{"compound": "scandium indium gallium nitride (ScIn3GaN5)", "space_group": "No. 160", "method": "HSE06", "calculated minimum direct band gap [eV]": 1.441}
{"compound": "Ga2CO", "space_group": "No. 122", "method": "LAK", "calculated minimum direct band gap [eV]": 2.350}
{"compound": "ScCsC2S6", "space_group": "No. 148", "method": "HSE12s", "calculated minimum direct band gap [eV]": 2.292}
{"compound": "Mg2Sn2P3As", "space_group": "C2", "system": "+2.25% biaxial strain in the (001) plane, other dimensions held", "method": "PBEsol", "calculated minimum direct band gap [eV]": 0.825}
{"compound": "cesium rubidium magnesium chloride (CsRb2MgCl5)", "space_group": "No. 71", "method": "LDA", "calculated minimum direct band gap [eV]": 4.518}
{"compound": "NaBi2TaO6", "space_group": "R3", "method": "HSEsol", "calculated minimum direct band gap [eV]": 4.298}
{"compound": "ZrSSe", "space_group": "No. 62", "method": "DD-RSH-CAM", "calculated minimum direct band gap [eV]": 1.478}
{"compound": "AlGa2PAs2", "space_group": "I-4m2", "system": "+2% uniaxial strain along [100]", "method": "SG4", "calculated minimum direct band gap [eV]": 1.123}
{"compound": "barium molybdenum sulfide (BaMoS4)", "space_group": "No. 88", "method": "HSE06@PBE", "calculated minimum direct band gap [eV]": 2.114}
{"compound": "lithium vanadium telluride (Li3VTe4)", "space_group": "No. 215", "method": "HISS", "calculated minimum direct band gap [eV]": 2.418, "harmonic mean of the directional hole effective masses [m0]": 1.046, "G_H [GPa]": 3.45, "Hill-averaged Young's modulus [GPa]": 9.07, "elastic modulus C11 [GPa]": 19.46, "elastic modulus C12 [GPa]": 2.47}
{"compound": "AlN (aluminum nitride)", "space_group": "No. 136", "system": "under biaxial strain of +2% in the (110) plane", "method": "HSE06", "calculated minimum direct band gap [eV]": 4.977, "experiment": "AlN (F-43m): smallest direct gap 5.93 eV (film, spectroscopic ellipsometry)"}
{"compound": "TlCaSbBr2Cl4", "space_group": "No. 5", "method": "LDA", "calculated minimum direct band gap [eV]": 3.009}
{"compound": "Zn2CdSeTe2", "space_group": "No. 3", "method": "DD-PBE0", "calculated minimum direct band gap [eV]": 0.869}
{"compound": "CdI2-type silicon disulfide", "system": "-0.5% uniaxial strain parallel to [11-20]", "method": "r2SCAN0", "calculated minimum direct band gap [eV]": 3.883}
{"compound": "GaAlN2", "space_group": "R-3m", "system": "at 3 GPa", "method": "GLLB-SC", "calculated minimum direct band gap [eV]": 4.923}
{"compound": "Zn3Cd2S4Se", "space_group": "No. 119", "system": "using the Mg2Zn3S4Se cell parameters", "method": "r2SCAN+D4", "calculated minimum direct band gap [eV]": 1.959}